First-principles data

trigonal Pd₅Hg (P3m1) by optB88-vdW (remark: doubtful) -> near-Fermi-level density of states (DOS, window half-width ≈ 0.4 eV) 1.205 states/eV per atom
cubic MnFePd₆ (Fm-3m) by AM05 -> near-Fermi-level density of states (DOS, window half-width ≈ 0.2 eV) 0.785 states/eV per atom, near-E_F spin polarization -17.68 %, max. atomic spin moment m_s 3.930 μB
tetragonal RbScTi₂O₆ (I-42m) by PET-MAD-S 1.6 (machine-learned potential) -> V/N 11.3 Å³/atom
hexagonal GaN (P6₃/mmc), under 1.5 GPa pressure by HSE06@PBE -> computed VBM–CBM gap 2.55 eV [experiment: GaN (wurtzite, P63mc) at ambient pressure: band gap 3.51 eV (2 K)]
InBAs2 (P-4m2) by GGA-PBEsol -> bulk modulus B_0 83 GPa
rhombohedral Ni₄AgCuSn₂ (R-3m), +1.6% uniaxial strain parallel to [1-100] by PET-OMat-S (machine-learned potential) -> strain energy -0.042 meV per atom, σ (uniaxial, tension positive) -0.096 GPa
monoclinic BiMn₂VO₇ (Cm), +1% isotropic strain within the (001) plane by GGA-PBE (remark: doubtful) -> hole effective mass m_h* harmonically averaged over directions 1.330 m0
monoclinic ordered PbS₀.₂₅Se₀.₂₅Te₀.₅ (P2/m) by GFN1-xTB (tight binding) -> V/N 27.2 Å³/atom
LiNbO3-type MgSnO₃, -3% uniaxial strain parallel to [0001] by GW (G0W0@PBE) -> computed VBM–CBM gap 4.18 eV [experiment: MgSnO3 (phase not stated): optical gap 3.38 eV (film, direct allowed, spray-deposited from 1:1 Mg:Sn solution, annealed at 500 C, Tauc plot)]
PbPd3S4 (Pmmm), on the lattice of PbPt3S4 by GGA-PBEsol -> computed VBM–CBM gap 0.00 eV
HgGaSSe, free-standing 2D crystal, both in-plane lattice constants changed by +2% by r²SCAN (remark: doubtful) -> vacuum work function 6.32 eV
wurtzite AlN, -2.4% isotropic strain within the (10-10) plane by GGA-PBE -> CBM effective mass 0.31 m0
rhombohedral K₃SI (R3) by GGA-PBE (remark: without LO-TO splitting) -> highest-frequency Γ mode without LO–TO splitting 209 cm-1
vacancy-ordered double perovskite Cs₂TeCl₆, -1% isotropic strain within the (001) plane by DFT-LDA -> CBM effective mass 0.61 m0
Ga2AlP2As (P3m1), at 2 GPa by HSE06@PBE -> computed VBM–CBM gap 2.11 eV
trigonal ordered Na₀.₇₅Li₀.₂₅S (P-3m1), +2.4% isotropic strain within the (0001) plane by PET-MAD-S 1.6+D3(BJ) (machine-learned potential) -> strain energy 6.070 meV per atom, average of the two in-plane principal stresses (tension taken as positive) 1.941 GPa
trigonal Al₂B₄N₃P₃ (P3m1) by PBE+rVV10L (remark: doubtful: it includes the strain energy of another functional's geometry) -> ΔE_f 0.03 eV per atom
cubic RuGe₂ (Fm-3m), in the unit cell of RuCu₂ by GGA-PBEsol -> mean NN distance 2.447 Å, average distance from the Ge site to its 4 nearest neighbors 2.447 Å
SrCaTi2O6 (Cmcm), -1.5% biaxial strain in the (010) plane by PET-MAD-S 1.6 (machine-learned potential) -> V/N 11.3 Å³/atom
orthorhombic TaTi₃Si₄ (Pmmm), -0.5% isotropic strain within the (100) plane by GGA-PBE -> V/N 14.9 Å³/atom
orthorhombic ZrTa₇Si₈ (Amm2) by PET-OMat-S (machine-learned potential) -> bulk modulus B_0 163 GPa
V3PdCu3Mg (P4mm), +1.2% biaxial strain in the (001) plane by GGA-PBEsol (remark: doubtful: the average over energy may be far from the value at the Fermi level itself, and can even change the other way) -> near-Fermi-level density of states (DOS, window half-width ≈ 0.2 eV) 0.601 states/eV per atom
orthorhombic BN (Fmm2), biaxially strained by +2.4% in the (010) plane, cell otherwise fixed by rev-vdW-DF2 -> mean NN distance 1.484 Å, shortest center-to-vertex distance in the N coordination polyhedron 1.484 Å, distance from nitrogen to the furthest atom in its first coordination sphere 1.484 Å
BaTiO2S (Pmm2), -1.6% biaxial strain in the (010) plane by GGA-PBEsol (remark: without LO-TO splitting) -> highest-frequency Γ mode without LO–TO splitting 761 cm-1
CSiO4 (I41md), -2.4% uniaxial strain along [110] by r²SCAN -> V/N 9.4 Å³/atom
Mg4S3Te (Pm) by r²SCAN (remark: doubtful) -> hole effective mass m_h* harmonically averaged over directions 0.681 m0
cubic CoAl (Pm-3m), in the unit cell of RuAl by AM05 -> near-Fermi-level density of states (DOS, window half-width ≈ 0.2 eV) 0.588 states/eV per atom, average Fermi velocity 2.762 10⁵ m/s, max. atomic spin moment m_s 0.000 μB
rhombohedral ordered WSe₀.₂₅S₁.₇₅ (R3m), -1% isotropic strain within the (0001) plane by GFN1-xTB (tight binding) -> V/N 16.8 Å³/atom
Cs2Sn2Br3I3 (Pmmm) by GGA-PBE -> computed VBM–CBM gap 0.40 eV [experiment: Cs2Sn2Br3I3 (alloy, Pm-3m): band gap 1.56 eV (diffuse reflectance)]
rhombohedral RuRh (R-3m), -0.75% isotropic strain within the (11-20) plane by PET-OMat-S (machine-learned potential) -> V/N 13.8 Å³/atom
rhombohedral ordered Na₀.₅Li₀.₅NbO₃ (R3), +2% isotropic strain within the (0001) plane by GGA-PBE -> CBM effective mass 1.14 m0
zincblende CuCl (F-43m) by GGA-PBEsol -> computed smallest valence-to-conduction band gap at the same k-point 0.551 eV [experiment: band gap 3.4 eV]